With LDA, we obtain for delta-TaNO a cell volume per atom of 12.7 A^3/atom. Experimentally, TaNO (P21/c) has a volume of 10.66 Å³/atom (diffraction).

With PET-OMat-S (machine-learned potential), we obtain for TaWMo<sub>2</sub>P<sub>4</sub> (Amm2, no. 38) a cell volume per atom of 14.9 A^3/atom.

With r2SCAN, we obtain for wolframite-type scandium orthotantalate ([010] axis strained uniaxially by -1%) a cell volume per atom of 11.6 A^3/atom.

Calculations on wurtzite boron nitride (under biaxial strain of -1% in the (11-20) plane) with r2SCAN yield a cell volume per atom of 5.8 A^3/atom. Experimentally, unstrained BN (F-43m) has a volume of 5.91 Å³/atom (diffraction).

With HSE06, we obtain for CdZn<sub>4</sub>Se<sub>2</sub>Te<sub>3</sub> (R3m, no. 160) ([1-100] axis strained uniaxially by +2%) a cell volume per atom of 28.0 A^3/atom.

With SCAN+rVV10, we obtain for IrRh<sub>2</sub>Zn (I-4m2, no. 119) a cell volume per atom of 13.3 A^3/atom.

With PBEsol, we obtain for rock-salt tantalum monocarbide (under biaxial strain of -1.6% in the (110) plane) a cell volume per atom of 10.7 A^3/atom. When unstrained TaC (Fm-3m) is measured, the volume is 11.04 Å³/atom (diffraction).

With SevenNet-l3i5 (machine-learned potential), we obtain for Al<sub>3</sub>NbO<sub>7</sub> (Cmcm, no. 63) a cell volume per atom of 12.8 A^3/atom.

Calculations on PdPtAg<sub>2</sub> (F222, no. 22) with r2SCAN yield a cell volume per atom of 16.1 A^3/atom.

With rev-vdW-DF2, we obtain for WPt<sub>3</sub>S<sub>8</sub> (P-3m1, no. 164) a cell volume per atom of 18.9 A^3/atom.

Calculations on CsCl-type iron monoaluminide with EAM (force field) yield a cell volume per atom of 13.5 A^3/atom. Experiment gives it a volume of 12.32 Å³/atom (diffraction).

Calculations on TiIn<sub>3</sub> (I4/mmm, no. 139) with rev-vdW-DF2 yield a cell volume per atom of 21.4 A^3/atom.